compound; symmetry; functional; remark; calculated band-gap energy [eV]; expt.
rhombohedral BiGdS₃; #161; DFT-HSE06; -; 2.4; -
hexagonal Ga₂O₄Sr; #182; DFT-HSE06; -; 4.4; Ga2O4Sr (phase not stated): optical gap = 4.7 eV (optical absorption)
monoclinic BiO₃Sr; -; DFT-HSE06; -; 1.2; -
ilmenite-type GeMgO₃; #148; DD-RSH-CAM with spin-orbit coupling; -; 7.3; GeMgO3 (Pbca): optical gap = 5.68 eV (polycrystal, 295 K, diffuse reflectance)
rhombohedral PbSnTe₂; #166; DFT-r2SCAN; -; 0.6; -
hexagonal Ge₃RhSm₂; #194; DFT-r2SCAN; 4f levels left out; 0.0; -
rhombohedral O₃Sc₂; #167; DD-RSH-CAM; -; 7.5; O3Sc2 (cubic, Ia-3): band gap = 6.0 eV
X2-Lu2SiO5; C2/c; DFT-HSE06; -; 6.2; optical gap = 6.6 eV (8 K)